* C2GePb3(11-20) surface in P3m1, No. 156, 8.0-Å-thick slab: DFT (LDA) electron affinity (EA) 4.40 eV
* Al3NiPd in P3m1, No. 156, neutral point defect Al_Pd, 30-atom simulation cell, with respect to the elemental phases: DFT (LDA) (remark: doubtful) formation enthalpy 1.94 eV
* Hg3In(100) surface in Pmmn, No. 59, 11.4-Å-thick slab: DFT-PBE (remark: doubtful) near-Fermi-level density of states (DOS, window half-width ≈ 0.2 eV) 0.358 states/eV per atom
* GaHf2Sb3 in P-4m2, No. 115, neutral point defect B_i, 24-atom simulation cell, with respect to the elemental phases: MACE-MPA-0 (machine-learned potential) formation enthalpy 1.19 eV
* manganese monoselenide(001) surface in Fm-3m, No. 225, 13.1-Å-thick slab: DFT-PBE (remark: not the ground state) near-Fermi-level density of states (DOS, window half-width ≈ 0.2 eV) 0.578 states/eV per atom, spin polarization ratio near the Fermi energy -0.18 %, maximum local spin moment 4.460 μ_B
* double perovskite strontium magnesium molybdenum oxide in I4/m, No. 87: DFT-PBEsol ε∞ (isotropic average) 4.865, zero-frequency electronic refractive index (directional average) 2.206, extraordinary minus ordinary refractive index 0.011
* Ge2SeTe in P21/m, No. 11, nanosheet, 2-layer slab: HSE06@PBE (remark: doubtful: the cells may differ in a second way, such as a distortion that only some of them made, so their differences needn't come from the stated change) computed minimum direct energy gap 0.694 eV
* cobalt disulphide(001) surface in Pa-3, No. 205, 10.8-Å-thick slab: DFT-PBEsol surface energy γ 0.52 J m-2
* Br2GaNiS2 in Pmm2, No. 25, nanosheet, 2-layer slab: rVV10 computed bandgap energy 0.00 eV
* beta-Si3N4 in P63/m, (0001) surface, 7.3 Å film: r2SCAN+D3(BJ) ionisation energy 6.02 eV
* gallium monoselenide, nanosheet: SevenNet-l3i5 (machine-learned potential) in-plane ⟨Y2D⟩ 47.49 N/m
* Al2Ga2GeO8 in C2/m, No. 12: DFT-PBEsol closest atom–atom distance 1.822 Å
* BiSbSnTe4 in R3m, No. 160: PBE+rVV10L (remark: doubtful: the gap is so narrow that the bands may be inverted) conduction-band effective mass 0.11 mₑ
* GaPRu2 in P21, No. 4: DFT-PBEsol G_VRH 85.68 GPa, VRH-averaged elastic modulus E 224.7 GPa, νH 0.311, longitudinal sound velocity vl (polycrystalline) 5.784 km/s, shear sound speed (polycrystalline) 3.028 km/s, Debye temperature from elastic constants 424.0 K
* silver indium disulfide(010) surface in Pna21, No. 33, 16.3-Å-thick slab: HSE06@PBE computed bandgap energy 1.93 eV; vs experiment: bulk AgInS2 (Pna21): band gap 1.98 eV (300 K, polarized electroreflectance)
* Ge3N8Si2Sn in R3m, No. 160, point defect Al_Si (6-fold site), 1 in every 4 substituted: mBJ maximum local spin moment 0.105 μ_B